Computed values

According to hybrid DFT (HSE06), AgCa$_{2}$AtO$_{6}$ (R3) has a calculated VBM–CBM gap of 0.52 eV.
At the DFT (r2SCAN) level, MgLa$_{2}$Sr (Immm) shows a DOS at the Fermi level of 1.07 per eV per atom.
According to hybrid DFT (HSE06), La2NiTiO6 (R-3) has a max abs(m) in Ni atomic spheres of 1.71 μB. In experiments on La2NiTiO6 (P21/c), the ordered moment is 2.05 μB (for Ni, 1.5 K, neutron powder diffraction).
According to r2SCAN+U+rVV10, RbSrCrCl6 (P-31c) has a m(Cr) of 2.75 μB.
According to r2SCAN+rVV10, La2ZnSnSe5 (Cmc21) has a V/N of 25.7 Å³ per atom.
At the DFT (r2SCAN) level, double perovskite NdSr$_{2}$SbO$_{6}$ shows a Sr-site V$_{zz}$ of -5.08 ×10²¹ V/m², an EFG asymmetry parameter η at the Sr site of 0.11, a magnitude of the Sr quadrupole coupling constant of 37.4 MHz, a highest nuclear quadrupole resonance frequency of strontium of 6.23 MHz, a Sb-site V$_{zz}$ of 1.19 ×10²¹ V/m² and an EFG asymmetry parameter η at the Sb site of 0.98.
According to DFT (r2SCAN), mercury (P6/mmm) has an electronic density of states N(E$_{F}$) with SO coupling of 0.16 per eV per atom.
At the DFT (r2SCAN) level, ZnAu$_{2}$Cu$_{5}$ (I4/mmm) shows an avg. Bader vol. (Cu) of 11.5 Å3, an avg. Bader vol. (Au) of 18.2 Å3 and an avg. Bader vol. (Zn) of 11.7 Å3.
At the DFT (r2SCAN) level, BaLa2Cu6 (P6/mmm) shows a plasma frequency of 4.55 eV, a √⟨v_F²⟩ of 5.49 ×10⁵ m/s, a bulk resistivity × electron mean free path of 13.7 ×10⁻¹⁶ Ω m², an ω$_{p}$,min of 3.59 eV, a maximum plasma frequency of 4.96 eV and a product of bulk resistivity and mean free path (ρ$_{0λ}$) along the optimal axis of 12.0 ×10⁻¹⁶ Ω m².
According to hybrid DFT (HSE06), KCe2N3 (P63/mmc) has a calculated minimum direct band gap of 2.47 eV, a calculated SOC-corrected band gap of 2.33 eV and a calculated lowest direct energy gap with spin–orbit effects of 2.33 eV.
At the DFT (r2SCAN) level, RhNb$_{4}$Ta$_{4}$ (I4/mmm) shows a ρ × λ (worst axis) of 13.2 ×10⁻¹⁶ Ω m².
At the r2SCAN shifted to the HSE06 gap level, ScInTeO6 (P-31c) shows a n$_{o}$(589 nm) of 2.03 and a refractive index n in the crystallographic c direction at λ = 589 nm of 1.94.